DFT results

Compound	Space group	Case	Method	Remark	Volume [Å³/atom]	measured
GeSi4C4Sn	P3m1, no. 156	-	r2SCAN-L	-	13	-
montroydite (HgO)	Pnma	-	LDA	-	14	volume 16.07 Å³/atom (diffraction)
WNi4	I4/m	-2% uniaxial strain along [100]	CHGNet 0.3.0 (machine-learned potential)	-	12	unstrained WNi4 (I4/m): volume 11.67 Å³/atom (diffraction)
AsSeCl	C2/m, no. 12	pressurized to 1 GPa	PET-MAD-S 1.6+D3(BJ) (machine-learned potential)	-	24	-
HfZr2Se3Te3	P3m1	-	rVV10	-	29	-
NbVW2	P4/mmm, no. 123	-	LDA	-	15	-
K3VO8	I-42m, no. 121	-	LDA+U	-	13	-
CsRbAuF6	Cm, no. 8	(010) biaxial strain, ε = +3%	r2SCAN	-	19	-
SnGe	P-3m1, no. 164	pressurized to 4 GPa	optB88-vdW	-	28	-
Rb2YSbTe4	P2/m	-	PET-OMat-S (machine-learned potential)	-	38	-
HgSnSe	Cmme, no. 67	pressurized to 1.5 GPa	PET-OMAD-S (machine-learned potential)	-	25	-
La6InAgZn4	I4/mmm, no. 139	uniaxial strain ∥ [001]: +1.2%	r2SCAN	-	28	-
Zr2CoNi	P21/m, no. 11	(001) biaxial strain, ε = -1%	PBEsol	-	16	-
LaCu2Au	P4/mmm, no. 123	-	PET-OMAD-S (machine-learned potential)	doubtful: it relaxed to a cell whose proportions differ from the given one's by over 8%	19	-
AlHBr	Immm	-	r2SCAN	doubtful: it relaxed to a cell whose proportions differ from the given one's by over 8%	28	-
A15 V3Si	Pm-3n, no. 223	-	HSE06	-	13	volume 13.03 Å³/atom (diffraction)
VSi3C4	Cm, no. 8	-	HSE06	-	11	-
Ta2WMoN4	Amm2, no. 38	-	PET-OMat-S (machine-learned potential)	-	11	-
Ag2HgSiTe4	Pmn21, no. 31	-	PBEsol	-	31	-
Sr2MgZn	P4/mmm, no. 123	-	SCAN	-	32	-
Hf4AgSnN2	P-6m2	-	OFR2	-	16	-
In5GaN2Bi4	C2, no. 5	-	HSE06	-	27	-
V2NAs	P63/mmc	-	PET-OMAD-S (machine-learned potential)	-	11	-
half-Heusler ZrPdGe	-	-	LDA	-	18	-